At the PBEsol+D3 level, In2Al2N3As (Cmm2, no. 35) (at 1.5 GPa) shows a calculated VBM–CBM gap of 0.0 eV.

According to r2SCAN, wurtzite InP (P6_3mc, no. 186) (+1.5% uniaxial strain along [1-100]) has an a-axis length of 4.210 Å, a c lattice constant of 6.826 Å, a density of 4.670 g/cm³, an average nearest-neighbour interatomic distance of 2.559 Å, a shortest P–neighbor distance in the first coordination shell of 2.559 Å and a largest P–ligand distance in the first coordination shell of 2.569 Å. Experimentally, InP (P63mc) has a = 4.142, c = 6.801 Å (nanostructure, X-ray diffraction). Experimentally, unstrained InP (F-43m) has a density of 4.787 g/cm³ (300 K).

According to r2SCAN+D3(BJ), VMoS4 (Pm) has a density of 4.413 g/cm³, an average nearest-neighbour interatomic distance of 2.353 Å, an a-axis length of 5.505 Å, a lattice parameter b of 3.169 Å, a c lattice constant of 6.217 Å and a lattice angle β of the conventional cell of 107.3 deg.

At the PBEsol level, CsRbCaCl4 (I4mm, no. 107) (-1.2% biaxial strain in the (001) plane) (remark: without LO-TO splitting) shows an ω_max(Γ) of 313 cm-1.

At the HSE06 level, Pt3GeSi2 (Cm, no. 8) shows a calculated VBM–CBM gap of 0.0 eV.

According to HSE12+SOC, γ-TiAl has a calculated VBM–CBM gap of 0.0 eV. Experiment gives TiAl (phase not stated) a band gap of 0 eV (metallic, no gap).

According to PBEsol, ordered Ge0.25Si0.75 (P-4m2, no. 115) (+1.5% biaxial strain in the (001) plane) has an average volume per atom of 21 Å³ per atom.

At the PBEsol level, HfRu2Si2 (I4/mmm, no. 139) shows a ΔEf of -0.8 eV atom⁻¹.

According to GFN1-xTB (tight binding), AgRu7 (P4/mmm) has a c44 of 80.28 GPa, a Poisson's ratio νH in the Hill approximation of 0.279, a vL (polycrystal) of 5.051 km s⁻¹, a shear sound speed (polycrystalline) of 2.798 km s⁻¹ and a Debye characteristic temperature from elastic data of 378.8 K.

At the PET-OMat-S (machine-learned potential) level, Si3Ge2Sn (P3m1) (remark: without LO-TO splitting) shows an ω_max(Γ) of 436 cm-1.

At the HSE06 level, BeCd3Te3Se (R3m) shows a calculated VBM–CBM gap of 1.9 eV.

At the r2SCAN level, CaZn3In (I4mm, no. 107) shows a ΔEf of -0.3 eV atom⁻¹.

According to optPBE-vdW, ordered LaAlTe0.5Se1.5 (Pm, no. 6) has an electron band mass of 0.88 mₑ.

According to HSE06, Ga4NP2Sb (P3m1) (+2% uniaxial strain along [1-100]) has an average volume per atom of 20 Å³ per atom.

According to PET-OMAD-S (machine-learned potential), W2CuCS2 (P3m1, no. 156) (remark: without LO-TO splitting) has an ω_max(Γ) of 648 cm-1.

According to PBEsol, Mg2TiZn6 (P6/mmm, no. 191) has a K0 of 83 GPa.

According to LAK, K2ThI5Br (Cm, no. 8) (remark: doubtful: it includes the strain energy of another functional's geometry) has a ΔEf of -1.8 eV atom⁻¹.

At the PBEsol level, Rb2NbO3F (I4mm, no. 107) (remark: doubtful: two programs disagree under PBEsol) shows a lowest optical-branch frequency at the BZ center (negative for an imaginary mode) of -46.03 cm-1.

According to r2SCAN, BeHgS2 (P-4m2, no. 115) has a highest Γ-point phonon frequency of the simulation cell of 527.1 cm-1.

At the optPBE-vdW level, Ba2SrTl3S3Cl3 (Cm) shows an electron band mass of 0.37 mₑ.

At the r2SCAN+D4 level, Cs4RbCuO2Te (P4/mmm) (remark: doubtful) shows a directional harmonic mean hole mass ⟨1/mh*⟩⁻¹ of 2.398 mₑ.

At the RPA@r2SCAN level, ordered Hf0.5Zr0.5GeAs (P4mm, no. 99) (remark: doubtful: it includes the strain energy of another functional's geometry) shows a ΔEf of -0.7 eV atom⁻¹.

According to GFN1-xTB (tight binding), In5P4Sb (I-4) has an average volume per atom of 28 Å³ per atom.

According to r2SCAN, CeFeGe3 (I4mm, no. 107) (+1% uniaxial strain along [001]) (remark: without LO-TO splitting) has an ω_max(Γ) of 321 cm-1.